Benchmark for EuNi2P2 (I4/mmm)

### Band gap
| source | value | notes |
|---|---|---|
| DFT (PBE) | 0.00 eV | calculated |
| r2SCAN meta-GGA | 0.00 eV | calculated |
| HSE06 hybrid DFT | 0.00 eV | calculated |
| measured | 0 eV | a metal, no gap |

### Bulk modulus
| source | value | notes |
|---|---|---|
| r2SCAN meta-GGA | 115 GPa | calculated |
| DFT (PBE) | 114 GPa | calculated |
| measured | 103 GPa | single crystal, single-crystal XRD in diamond anvil cell |
| measured | 147.9 GPa | high-pressure powder XRD |

### Plasma energy
| source | value | notes |
|---|---|---|
| r2SCAN meta-GGA | 3.47 eV | calculated |
| measured | 3.9 eV | single crystal, infrared reflectivity |